Calculations on V₃OF₅ (Pmn2₁, No. 31) with r2SCAN (remark: the magnetic order is undecided) yield a maximum local moment m_max of 1.97 μ_B, a saturation magnetization of 0.88 T and a FM stabilisation energy against the most favourable competing order of 0.0 meV per magnetic atom.
Calculations on Ni₄PdO₅ (I4/m, No. 87) with r2SCAN+U yield a maximum local moment m_max of 1.65 μ_B and a saturation magnetization of 0.00 T.
With PBE, we obtain for UAl₃ (Pm-3m, No. 221) a maximum local moment m_max of 2.04 μ_B, a saturation magnetization of 0.00 T, an abs((N_↑ − N_↓)/(N_↑ + N_↓)) at E_F of 0.0 % and a FM stabilisation energy against the most favourable competing order of -86 meV per magnetic atom.
Calculations on RbGdS₄ (P4/nbm, No. 125) with r2SCAN yield a maximum local moment m_max of 6.99 μ_B, a saturation magnetization of 0.00 T and a FM stabilisation energy against the most favourable competing order of -4 meV per magnetic atom.
Calculations on LiCo₆SbN₂ (Fm-3m, No. 225) with r2SCAN yield a maximum local moment m_max of 1.26 μ_B, a saturation magnetization of 0.83 T, an abs((N_↑ − N_↓)/(N_↑ + N_↓)) at E_F of 29 % and a FM stabilisation energy against the most favourable competing order of 100 meV per magnetic atom.
With r2SCAN+U, we obtain for LiFe₃O₂F₆ (P-42₁m, No. 113) a maximum local moment m_max of 4.03 μ_B, a saturation magnetization of 0.00 T and a FM stabilisation energy against the most favourable competing order of -150 meV per magnetic atom.
Calculations on CsRb₂MnO₄ (I-42m, No. 121) with r2SCAN+U yield a maximum local moment m_max of 1.57 μ_B, a saturation magnetization of 0.00 T and a FM stabilisation energy against the most favourable competing order of 0.0 meV per magnetic atom.
With r2SCAN, we obtain for EuSO4 (P21/c) (remark: the magnetic order is undecided) a maximum local moment m_max of 6.80 μ_B, a saturation magnetization of 1.03 T and a FM stabilisation energy against the most favourable competing order of 0.0 meV per magnetic atom.
With HSE06, we obtain for BaSm2CoO5 (Immm) (remark: 4f moments left out) a maximum local moment m_max of 2.48 μ_B and a saturation magnetization of 0.00 T.
Calculations on TaWB2O8 (I-4m2) with r2SCAN yield a maximum local moment m_max of 0.48 μ_B, a saturation magnetization of 0.00 T and a FM stabilisation energy against the most favourable competing order of -12 meV per magnetic atom.
Calculations on Ca₂Mn₅Al₃ (I4/mmm, No. 139) with r2SCAN (remark: the magnetic order is undecided) yield a maximum local moment m_max of 3.80 μ_B, a saturation magnetization of 0.69 T, an abs((N_↑ − N_↓)/(N_↑ + N_↓)) at E_F of 14 % and a FM stabilisation energy against the most favourable competing order of -77 meV per magnetic atom.
With LDA, we obtain for L12 Ni₃Ga (remark: the magnetic order is undecided) a maximum local moment m_max of 0.21 μ_B, a saturation magnetization of 0.16 T, an abs((N_↑ − N_↓)/(N_↑ + N_↓)) at E_F of 32 % and a FM stabilisation energy against the most favourable competing order of 2 meV per magnetic atom. When Ni3Ga (Pm-3m) is measured, the saturation moment per atom is 0.029 μB (doped with 0.1 at.% Fe; printed per Fe atom, magnetization).
Calculations on ZrCo2Be2 (I4/mmm) with r2SCAN yield a maximum local moment m_max of 0.74 μ_B, a saturation magnetization of 0.00 T, an abs((N_↑ − N_↓)/(N_↑ + N_↓)) at E_F of 0.0 % and a FM stabilisation energy against the most favourable competing order of -14.5 meV per magnetic atom.
Calculations on MnAs (Fm-3m, No. 225) with HSE06 yield a maximum local moment m_max of 4.23 μ_B, a saturation magnetization of 1.26 T and a FM stabilisation energy against the most favourable competing order of 73 meV per magnetic atom. In the lab, MnAs (NiAs type, P63/mmc) shows an ordered moment of 3.4 μB (for Mn). In the lab, MnAs (P63/mmc) shows a saturation magnetisation of 1.09 T (extrapolated to 0 K).
Calculations on TlFeSe₂ (Pna2₁, No. 33) with r2SCAN yield a maximum local moment m_max of 3.41 μ_B, a saturation magnetization of 0.00 T and a FM stabilisation energy against the most favourable competing order of -495 meV per magnetic atom. In the lab, TlFeSe2 (C2/m) shows an ordered moment of 2.1 μB (powder, for Fe, neutron diffraction).
With r2SCAN, we obtain for EuCuSeF (P4/nmm) (remark: the magnetic order is undecided) a maximum local moment m_max of 6.73 μ_B, a saturation magnetization of 1.15 T and a FM stabilisation energy against the most favourable competing order of 0.0 meV per magnetic atom.
With PBE, we obtain for Ba₄MnO₅ (Pmmn, No. 59) a maximum local moment m_max of 3.71 μ_B, a saturation magnetization of 0.00 T, an abs((N_↑ − N_↓)/(N_↑ + N_↓)) at E_F of 0.0 % and a FM stabilisation energy against the most favourable competing order of -130 meV per magnetic atom.
Calculations on Na2CoO3 (Fddd) with r2SCAN yield a maximum local moment m_max of 0.83 μ_B, a saturation magnetization of 0.00 T and a FM stabilisation energy against the most favourable competing order of -14 meV per magnetic atom.
With r2SCAN, we obtain for FeS (R32, No. 155) a maximum local moment m_max of 3.18 μ_B, a saturation magnetization of 0.00 T and a FM stabilisation energy against the most favourable competing order of -275 meV per magnetic atom. Experiment gives FeS (hexagonal) an ordered moment of 4 μB (for Fe, neutron diffraction).
Calculations on Ba₃Ni₄O₁₂ (P-6m2, No. 187) with r2SCAN yield a maximum local moment m_max of 0.35 μ_B, a saturation magnetization of 0.09 T, an abs((N_↑ − N_↓)/(N_↑ + N_↓)) at E_F of 98 % and a FM stabilisation energy against the most favourable competing order of 5 meV per magnetic atom.
Calculations on Ta4Co7Si6 (Im-3m) with PBE yield a maximum local moment m_max of 0.59 μ_B, a saturation magnetization of 0.24 T, an abs((N_↑ − N_↓)/(N_↑ + N_↓)) at E_F of 70 % and a FM stabilisation energy against the most favourable competing order of 28 meV per magnetic atom.
With r2SCAN+U, we obtain for Li₂FeO₃ (Immm, No. 71) a maximum local moment m_max of 3.35 μ_B, a saturation magnetization of 0.00 T, an abs((N_↑ − N_↓)/(N_↑ + N_↓)) at E_F of 0.0 % and a FM stabilisation energy against the most favourable competing order of -14 meV per magnetic atom.
Calculations on Fe₃Zn (P4/mmm, No. 123) with r2SCAN yield a maximum local moment m_max of 2.75 μ_B, a saturation magnetization of 1.88 T, an abs((N_↑ − N_↓)/(N_↑ + N_↓)) at E_F of 66 % and a FM stabilisation energy against the most favourable competing order of 136.8 meV per magnetic atom.
Calculations on La₂Co₃Ge₅ (Ibam, No. 72) with PBE yield a maximum local moment m_max of 0.72 μ_B, a saturation magnetization of 0.05 T, an abs((N_↑ − N_↓)/(N_↑ + N_↓)) at E_F of 8 % and a FM stabilisation energy against the most favourable competing order of 2 meV per magnetic atom.